Calculated properties

Calculations on trigonal Cd₂AsI (P3m1) with PBE+D3(BJ) (remark: doubtful: the k-mesh, or the interpolation on it, may be too coarse) yield a Voigt–Reuss–Hill shear modulus of 5.27 GPa, a Hill-averaged Young's modulus of 14.87 GPa, a C11 of 51.10 GPa, a C12 of 42.50 GPa, a Voigt-Reuss-Hill Poisson ratio ν_VRH of 0.410 and a longitudinal sound velocity v_l (polycrystalline) of 2.544 km/s.

With DFT-LDA, we obtain for rhombohedral Ga₅ScN₆ (R3) (remark: doubtful: it includes the strain energy of another functional's geometry) a formation enthalpy of -1.1 eV/atom.

With PBEsol+D3(BJ)-ATM, we obtain for tetragonal ordered Zr₀.₅Ti₀.₅O₂ (I-4m2) (biaxially strained by +2% in the (001) plane, cell otherwise fixed) (remark: without LO-TO splitting) a highest phonon wavenumber at q = 0 (without LO–TO splitting) of 609 cm-1. In experiments on unstrained Zr0.5Ti0.5O2 (alloy, Pbcn), the highest zone-centre phonon is 799 cm⁻¹ (Raman spectroscopy).

With PBE+D3, we obtain for Zn5S2Se2Te (R3m) (remark: doubtful: it includes the strain energy of another functional's geometry) a formation enthalpy of -0.7 eV/atom.

With GGA-PBEsol, we obtain for rhombohedral LiOsO₃ (R-3c) (-1.5% biaxial strain parallel to (0001)) a V/N of 10 Å^3/atom.

Calculations on orthorhombic BiInS₂Te (Imm2) (pressurized to 1 GPa) with DFT-LDA yield a conduction-band effective mass of 0.66 m0.

Calculations on orthorhombic YScAlN₃ (Imm2) (pressurized to 12 GPa) with MACE-MPA-0+D3(BJ) (machine-learned potential) yield a V/N of 11 Å^3/atom.

Calculations on B4N3P (Cm) (+0.75% biaxial strain in the (001) plane) with GGA-PBEsol yield a cell length a of 10.29 angstrom, a b of 2.725 angstrom, a unit-cell edge length c of 4.744 angstrom, a mass per unit volume of 3.281 g/cc, an average distance from each atom to its closest neighbor of 1.633 angstrom and a smallest first-neighbour distance of phosphorus of 1.802 angstrom.

Calculations on cubic Pt₂MnGa (Fm-3m) with GGA-PBEsol (remark: without LO-TO splitting) yield a highest phonon wavenumber at q = 0 (without LO–TO splitting) of 218 cm-1.

Calculations on orthorhombic BaPbO₂ (Pma2) (+2% axial strain in the [100] direction) with rev-vdW-DF2 yield a V/N of 20 Å^3/atom.

Calculations on tetragonal Au₂Ag₃Zn₃ (P4mm) (at the lattice parameters of Au₂Ag₃Cu₃) with GGA-PBEsol (remark: doubtful) yield a near-Fermi-level density of states (DOS, window half-width ≈ 0.2 eV) of 0.255 states/eV per atom.

With PET-OMat-S (machine-learned potential), we obtain for tetragonal RuNiSi₄ (P4/mmm) a wavenumber of the lowest-lying optical phonon at the Brillouin zone centre (negative if imaginary) of 125.9 cm-1.

With GGA-PBE, we obtain for trigonal InGaAlAs₃ (P3m1) (at the lattice parameters of InGaAlP₃) a computed minimum vertical band gap of 0.527 eV.

With GGA-PBEsol, we obtain for cubic MgZnAl₄Te₈ (F-43m) a mass per unit volume of 5.198 g/cc, an average distance from each atom to its closest neighbor of 2.724 angstrom, a cell length a of 11.59 angstrom and an average Te-site bond length (4 nearest neighbors) of 2.768 angstrom.

Calculations on Li2SrTa2S7 (I4/mmm) with MACE-MPA-0 (machine-learned potential) (remark: doubtful: it relaxed to a cell whose proportions differ from the given one's by over 8%) yield a V/N of 22 Å^3/atom.

Calculations on hcp Ta (P6₃/mmc) with MS2 yield a near-Fermi-level density of states (DOS, window half-width ≈ 0.2 eV) of 1.238 states/eV per atom and a structural energy difference ΔE relative to the bcc phase of 295.9 meV atom⁻¹.